DFT results

Q: What does DFT (PBE) give for Ag1 W2 (Fmmm, No. 69)?
A: The unit-cell edge length a is 3.196 Å, the lattice parameter b is 4.424 Å, the cell parameter along the c axis is 14.09 Å, the calculated density is 15.86 g/cm³, the average distance from each atom to its closest neighbor is 2.725 Å and the minimum distance from W to its nearest neighbors is 2.723 Å.

Q: What does rigid-ion Morse (force field) give for Ge1 O4 Si1 (P21/c, No. 14) (biaxially strained by +1.2% in the (010) plane)?
A: The volume per atom is 9.0 Å3/atom.

Task: estimate the DFT-LDA result for Cd4 Se3 Te1 (Pmm2, No. 25).
Answer: shear modulus (VRH average) 16.07 GPa, aggregate Young's modulus Y (VRH) 43.77 GPa, VRH Poisson's ratio 0.362, longitudinal sound velocity vl (polycrystalline) 3.570 km/s and aggregate shear-wave velocity VS 1.659 km/s

Task: estimate the DFT (PBEsol) result for HfZrO4 (Pc) (-0.8% biaxial strain in the (001) plane).
Answer: calculated direct band gap 4.163 eV

Task: estimate the DFT (PBE) result for Fe1 Ga1 O6 Sb2 (R3, No. 146).
Answer: formation energy -1.34 eV atom⁻¹

Task: estimate the rev-vdW-DF2 result for S7 Se1 W4 (P3m1, No. 156) (-3% strain applied along the [11-20] axis).
Answer: mh* (harmonic average over directions) 1.001 mₑ, E_strained − E_unstrained 12.79 meV per atom and longitudinal stress in uniaxial tension (+) or compression (−) -7.619 GPa

Q: What does Stillinger-Weber (force field) give for S3 Te1 Zn4 (P3m1, No. 156)?
A: The volume per atom is 22.2 Å3/atom.

As measured, unstrained HfS2 (P-3m1) has a highest zone-centre phonon of 336 cm⁻¹ (single crystal, Raman scattering).
Task: estimate the r2SCAN+rVV10 result for hafnium disulfide (P-3m1, No. 164) (lattice parameters set to HfSe2 values) (remark: without LO-TO splitting).
Answer: highest phonon wavenumber at q = 0 (without LO–TO splitting) 310 1/cm